We ran r²SCAN+U on Na2CeScCl8 (space group P2/m) and found that its volume per atom is 27 Å3/atom. We ran r²SCAN+rVV10 on Fr3Cu3As2 (space group R-3m) and found that its volume per atom is 31 Å3/atom. When TaVRu2 (space group P4/mmm) is calculated with r²SCAN, the volume per atom is 15 Å3/atom. We ran r²SCAN+rVV10 on C10H12CuN4O6S2 (space group P-1) and found that its volume per atom is 10 Å3/atom. We ran r²SCAN on Ba2AlIr3O12 (space group R-3m) and found that its volume per atom is 14 Å3/atom. When TiGe2O6 (space group C2/c) is calculated with r²SCAN, the volume per atom is 13 Å3/atom. We ran r²SCAN on Ca2Au4Zn3Ge (space group P-4m2) and found that its volume per atom is 20 Å3/atom. We ran r²SCAN on Sr3GeO5 (space group I4/mcm) and found that its volume per atom is 15 Å3/atom. When HfRh5Si (space group P4/mmm) is calculated with r²SCAN, the volume per atom is 15 Å3/atom. We ran r²SCAN+rVV10 on IrTe2Cl (space group R3m) and found that its volume per atom is 28 Å3/atom. We ran r²SCAN on BaAu6Al (space group P4/mmm) and found that its volume per atom is 22 Å3/atom. When Rb2CrF5 (space group Pnma) is calculated with r²SCAN+U, the volume per atom is 16 Å3/atom. Experiment gives it a volume of 16.11 Å³/atom (diffraction). When Cs2CuNi3F12 (space group R-3m) is calculated with r²SCAN+U, the volume per atom is 15 Å3/atom. When CuMnFeTe4 (space group P4_122) is calculated with r²SCAN, the volume per atom is 25 Å3/atom. When LaCoNiAs2 (space group P4/nmm) is calculated with r²SCAN, the volume per atom is 17 Å3/atom. We ran r²SCAN on CsAg3F6 (space group P1) and found that its volume per atom is 17 Å3/atom. When MgPdZn2 (space group Pmmn) is calculated with r²SCAN, the volume per atom is 15 Å3/atom. We ran r²SCAN+U on CuNbO3Cl (space group P-1) and found that its volume per atom is 14 Å3/atom. When Na3YBi2Te6 (space group C2/m) is calculated with r²SCAN+rVV10, the volume per atom is 32 Å3/atom. We ran r²SCAN+rVV10 on RbK5As2 (space group P3m1) and found that its volume per atom is 37 Å3/atom. We ran r²SCAN+rVV10 on C18H14Cl2N2Pt (space group C2/c) and found that its volume per atom is 10 Å3/atom. We ran r²SCAN on Na2SrIrO4 (space group I-4m2) and found that its volume per atom is 14 Å3/atom. We ran r²SCAN on AgGa7 (space group Fm-3m) and found that its volume per atom is 18 Å3/atom. We ran r²SCAN on BaSc4Zn5 (space group P4/mmm) and found that its volume per atom is 21 Å3/atom. When TaWGe (space group P-62m) is calculated with r²SCAN, the volume per atom is 16 Å3/atom. When Sc2AlMoO6 (space group R3) is calculated with r²SCAN+U, the volume per atom is 11 Å3/atom. We ran r²SCAN on PrNdNb2O8 (space group I-4) and found that its volume per atom is 14 Å3/atom. We ran r²SCAN on CuHgPdO4 (space group Imma) and found that its volume per atom is 12 Å3/atom. We ran r²SCAN on EuAg2InS4 (space group I-42m) and found that its volume per atom is 23 Å3/atom. When BaSrZn2SnSi (space group P3m1) is calculated with r²SCAN, the volume per atom is 28 Å3/atom. When CsSb2F11 (space group P2_1/c) is calculated with r²SCAN, the volume per atom is 17 Å3/atom. When Ba2CuTeS5 (space group Cmc2_1) is calculated with r²SCAN+rVV10, the volume per atom is 25 Å3/atom.